Calculations on PdPtSbPb [P3m1, No. 156] with PET-OMAD-S (machine-learned potential) yield a formation energy of -0.3 eV per atom.
Calculations on ErAs [F-43m, No. 216] with PBE yield a formation energy of -0.8 eV per atom. When ErAs (NaCl structure, Fm-3m) is measured, the formation enthalpy is -75.6 kcal/mol, or -1.64 eV/atom.
With PBE+U, we obtain for Sr4MoVO8 [Cmmm, No. 65] a formation energy of -2.9 eV per atom.
With PET-OMat-S (machine-learned potential), we obtain for wurtzite MgTe [P63mc] a formation energy of -0.9 eV per atom. When MgTe (P63mc) is measured, the formation enthalpy is -208 kJ/mol (powder, tabulated experimental enthalpy).